- NdScO₃ (Pnma, no. 62): LDA static dielectric constant κ 23.5; vs measured: static permittivity 27 (polycrystal, 298 K)
- NaBa₄Sb₃O₁₂ (Im3̄m, no. 229): r2SCAN+D4 static dielectric constant κ 22.0; vs measured: static permittivity 14.8 (cubic, at 1 MHz)
- orthorhombic YFeO₃: r2SCAN+D3, with HSE06's ε∞ static dielectric constant κ 28.0
- CdCl2-type NiI₂: BLYP (remark: it relaxed far from the starting structure) static dielectric constant κ 5.6; vs measured: static permittivity 6.2 (along c, infrared reflectivity)
- scheelite-type CaMoO₄: B3LYP static dielectric constant κ 11.3; vs measured: static permittivity 10.79 (scheelite, tetragonal, ceramic, microwave dielectric measurement)
- Sr2AlNbO6 (Fm-3m): r2SCAN+rVV10 static dielectric constant κ 24.4; vs measured: static permittivity 18.7 (polycrystal, 90 K, capacitance bridge)
- Ca2Mg5Si8O22(OH)2 (C2/m): r2SCAN+rVV10 static dielectric constant κ 6.5; vs measured: static permittivity 8 (tremolite, 298 K)
- BiMnO₃ (C2/c, no. 15): r2SCAN+U, with PBEsol+U's ε∞ static dielectric constant κ 41.5; vs measured: static permittivity 30 (monoclinic perovskite, ceramic, dielectric spectroscopy with THz and IR spectra)
- GdAlO3 perovskite (Pnma): PBEsol (remark: on the crystal relaxed again in that) static dielectric constant κ 19.9; vs measured: static permittivity 18 (perovskite, ceramic, at microwave frequency)
- zincblende BP (F4̄3m, no. 216): HSE06 static dielectric constant κ 8.4; vs measured: static permittivity 11 (cubic, 298 K)
- CdSb (Pbca, no. 61): r2SCAN+rVV10 static dielectric constant κ 29.1; vs measured: static permittivity 16.4
- Sr₃Ga₃TaSi₂O₁₄ (P321, no. 150): RPBE static dielectric constant κ 15.6; vs measured: static permittivity 11.8 (langasite type, single crystal, along a, 298 K)
- BaTm₂ZnO₅ (Pnma, no. 62): revPBE static dielectric constant κ 24.0; vs measured: static permittivity 16.1 (at 9.9 GHz)
- Nd2Ti2O7 (P21): r2SCAN+rVV10 static dielectric constant κ 35.4; vs measured: static permittivity 36.5 (ceramic, at 9.1 GHz)
- cubic BAs (F-43m): HSE06+D3 static dielectric constant κ 8.9
- calcite (CaCO₃): HSEsol static dielectric constant κ 8.0; vs measured: static permittivity 8 (calcite)
- BiTeI (P3m1, no. 156): HSE06 static dielectric constant κ 24.3
- LiBaF3 (Pm-3m): HSE06+D3 static dielectric constant κ 12.9; vs measured: static permittivity 11.71 (cubic)
- wurtzite CdS: r2SCAN0 static dielectric constant κ 8.2; vs measured: static permittivity 9.3
- ZnTa₂O₆ (P4₂/mnm, no. 136): PBEsol static dielectric constant κ 40.2; vs measured: ZnTa2O6 (Pbcn): static permittivity 37.6 (ceramic, microwave frequency)
- ScF3 (Pm-3m): LDA static dielectric constant κ 8.0
- cadmoindite (CdIn₂S₄): PBE0 static dielectric constant κ 12.4; vs measured: static permittivity 17
- rocksalt SrS: revPBE static dielectric constant κ 12.5; vs measured: static permittivity 9.4
- SmPO₄ (P2₁/c, no. 14): r2SCAN static dielectric constant κ 11.1; vs measured: static permittivity 11.1 (ceramic, at microwave frequency)